| Crystal | Symmetry | Case | Theory | Remark | Computed direct band gap [eV] | experiment |
|---|---|---|---|---|---|---|
| Ti2CO2 | I-4m2 | sheet, 1 layer | GLLB-SC | - | 2.179 | - |
| Ge2SSe | Pmc21 | sheet, 3 layers | PBE0@PBE | - | 2.280 | bulk Ge2SSe (alloy, Pnma): smallest direct gap = 1.38 eV (polarised absorption and photoreflectance) |
| tetragonal BaO2 | I4/mmm | (001) surface, 13.7 Å film | PBE | - | 2.253 | - |
| (11-20) GaAlN2 surface | R3m | 4.7 Å film | rSCAN | - | 1.691 | - |
| ZrNF | F-43m | (110) surface, 9.1 Å film | HSE06 | - | 4.231 | - |
| TiNiSi | F-43m | - | HSE03 | - | 1.587 | - |
| In4AlP5 | R3m | (11-20) surface, 8.2 Å film | PBEsol | - | 1.479 | Al0.2In0.8P (P63mc): band gap = 1.8 eV (nanostructure, 300 K, broad cathodoluminescence peak assigned to the shell) |
| Li3Bi | P63/mmc | (0001) surface, 8.5 Å film | HSE06 | - | 1.432 | - |
| MgO | - | - | HSE06 | - | 6.203 | band gap = 8.0 eV (rock-salt, approximate value) |
| (10-10) ZrSiC2 surface | P63mc | 8.5 Å film | PBE0@PBE | - | 1.413 | - |
| (110) NaCl surface | - | 4.0 Å film | HSE06@PBE | - | 5.774 | bulk NaCl (cubic, Fm-3m): band gap = 8.8 eV |
| AuAgI2 | R3m | (11-20) surface, 6.8 Å film | PBEsol | doubtful: the cells may differ in a second way, such as a distortion that only some of them made, so their differences needn't come from the stated change | 1.727 | - |
| Zn2GeP2Cl2 | C2 | free-standing 2D crystal, 2 layers | HSE06@PBE | - | 0.776 | - |
| LiNbO2 | P63/mmc | - | PBE | - | 1.678 | - |
| (11-20) ScAlO3 surface | R3c | 10.1 Å film | LDA | - | 3.910 | - |
| NbOBrI | C2 | free-standing 2D crystal, 1 layer | HSE06@PBE | - | 1.897 | - |
| (110) LiF surface | - | 10.1 Å film | LDA (VWN) | - | 6.366 | bulk LiF (Fm-3m): band gap = 13.6 eV (direct, at zone centre) |
| wurtzite ZnSe | P63mc | - | HSE06@PBE | - | 2.357 | band gap = 2.8 eV (wurtzite) |
| Al2PSb | P3m1 | - | revPBE | - | 0.354 | - |
| (10-10) lonsdaleite Ge surface | - | 10.4 Å film, hydrogen-capped | PBE | - | 0.826 | - |
| SnGeO4 | Cmmm | - | PBE | - | 1.002 | - |
| (100) tetragonal YOF surface | - | 3.8 Å film | PBEsol | - | 4.686 | bulk YOF (R-3m): band gap = 7.2 eV (powder) |
| GaBP2 | P3m1 | - | WC | - | 1.015 | - |
| Lu2Se3 | Immm | - | PBE0@PBE | - | 3.407 | - |
| (11-20) InGaAlSb3 surface | P3m1 | 4.4 Å film | PBE+D3(BJ) | - | 1.277 | - |
| (110) VCoSi surface | F-43m | 15.3 Å film | r2SCAN | doubtful: the gap is so narrow that the bands may be crossed or inverted | 0.075 | - |
| Sn2S3Se | Cm | free-standing 2D crystal, 2 layers | HSE06@PBE | - | 1.826 | - |
| Sb2Se3 | Pnma | free-standing 2D crystal, 2 layers | PBE0@PBE | - | 1.960 | bulk Sb2Se3 (orthorhombic, Pnma): smallest direct gap = 1.17 eV (298 K) |
| Mg3ZnO4 | I4/mmm | - | PBE | - | 3.384 | - |
| (110) GeSiO4 surface | I41md | 8.6 Å film | HSE06@PBE | - | 4.788 | - |
| (11-20) Mg2CdZnO4 surface | P3m1 | 6.7 Å film | PBE | - | 1.727 | - |
| InP | - | (110) slab, about 8 Å thick, with Y for the outermost In | HSE06 | - | 1.314 | - |